Crystal  Symmetry  System  observed  Method  Atomic volume [Å^3/atom]
monoclinic ScBiO3  C2/m  -  ScBiO3 (C2): volume 13.73 Å³/atom (diffraction)  LDA  13.8
rhombohedral AuVO3  R-3  -  -  BLYP  13.3
rhombohedral SrMgC2O6  R-3  -  -  PBEsol  11.4
tetragonal Cu3P2  P-4m2  -  -  MACE-MPA-0 (machine-learned potential)  14.3
tetragonal ordered SrSe0.75Te0.25  I4/mmm  -  -  PBEsol+D3  30.8
NaCaLaF6  P3  -  -  vdW-DF3-opt1  13.1
CsRb3Se2  P-4m2  -  -  N12  45.1
cubic V  Fd-3m  -  V (Im-3m): volume 13.88 Å³/atom (diffraction)  AM05  13.3
tetragonal Y2Sc2O  P4/mmm  -  -  r2SCAN  21.9
rhombohedral ScNaSSe  R3m  -  -  r2SCAN  24.0
macedonite (PbTiO3)  -  biaxially strained by -1% in the (110) plane  unstrained PbTiO3 (P4mm): volume 12.68 Å³/atom (298 K, diffraction)  PBEsol  12.5
monoclinic YC2  C2/m  -  YC2 (I4/mmm): volume 13.95 Å³/atom (diffraction)  HSE12+SOC  13.1